DFT-PBEsol gives wurtzite InP (P63mc) (-1.5% biaxial strain in the (10-10) plane) an energy relative to the unstrained cell of 4.776 meV/atom and a mean in-plane stress, positive in tension of -1.932 GPa.
DFT-HSE06 gives monoclinic Mg2Hg4TeSe5 (Cm) a computed band gap of 0.89 eV.
DFT-HSE06 gives orthorhombic Ca2CdNi2 (Immm) (remark: without LO-TO splitting) a highest zone-center phonon frequency of 201 cm-1.
As measured, unstrained Fe3Si (Fm-3m) has an ordered moment of 1.2 μB (for Fe). DFT-r2SCAN gives cubic Fe3Si (Fm-3m) (uniaxially strained by -1.2% along [110]) a density of states within about 0.2 eV of the Fermi level of 0.728 states/eV per atom, a mean Fermi velocity of 4.040 10⁵ m/s, a spin polarisation near the Fermi level of -43.73 %, a largest spin moment on one atom of 2.659 μB, an energy relative to the unstrained cell of 0.128 meV/atom and a uniaxial stress, positive in tension of -0.884 GPa.
DFT-r2SCAN predicts that monoclinic V2Au (C2/m) has a density of states within about 0.2 eV of the Fermi level of 0.941 states/eV per atom.
DFT-r2SCAN gives Ba3BeN2Se (P4/mmm) a formation energy of -1.07 eV/atom.
DFT-PBEsol gives monoclinic Fe2Co (C2/m) a lattice constant a of 3.956 Å, a lattice constant b of 3.956 Å, a lattice constant c of 4.671 Å, a density of 8.554 g/cm³, a mean distance to the nearest neighbour of 2.424 Å and a mean distance from Co to its 8 nearest neighbours of 2.424 Å.
DFT-HSE06 gives rhombohedral LaLu3O6 (R3) (at the lattice parameters of LaY3O6) a computed band gap of 5.48 eV.
r²SCAN+D3(BJ) predicts that trigonal Li2TiF6 (P-31m) (strained +3.38% in shear between [0001] and [1-100]) has a static dielectric constant of 9.9.
MACE-MPA-0 (machine-learned potential) predicts that hexagonal LaCu2Sn3 (P6/mmm) has a shear modulus (Hill average) of 13.83 GPa, a Young's modulus (Hill average) of 38.79 GPa, an elastic constant C11 of 89.09 GPa, an elastic constant C12 of 52.76 GPa, an elastic constant C13 of 50.88 GPa and an elastic constant C33 of 111.5 GPa.
Experiment gives K2TiCl6 (Fm-3m) a density of 2.4 g/cm³ (298 K). DFT-r2SCAN predicts that trigonal K2TiCl6 (P-3m1) has a density of 2.389 g/cm³, a mean distance to the nearest neighbour of 2.580 Å, a lattice constant a of 6.856 Å, a lattice constant c of 5.784 Å and a mean distance from the K site to its 12 nearest neighbours of 3.482 Å.
rVV10 predicts that rhombohedral CdSn2As2 (R-3m) has a density of states within about 0.2 eV of the Fermi level of 0.316 states/eV per atom.
HSE12s predicts that orthorhombic Nb2Pd (Fmmm) (remark: doubtful: differences from other cells or methods may come from unequal k-meshes, smearings or other settings; without LO-TO splitting) has a highest zone-center phonon frequency of 234 cm-1.
DFT-PBEsol gives cubic Hf2Ir6C (Fm-3m) a computed band gap of 0.00 eV.
DFT-PBEsol predicts that trigonal PbCdSnSe3 (P3m1) has a volume of 25.6 Å³/atom.
PET-OMat-S (machine-learned potential) gives trigonal SrPbCu2As2 (P-3m1) (at the lattice parameters of SrBaCu2As2) a lowest optical phonon at the zone centre (negative if imaginary) of 32.15 cm⁻¹.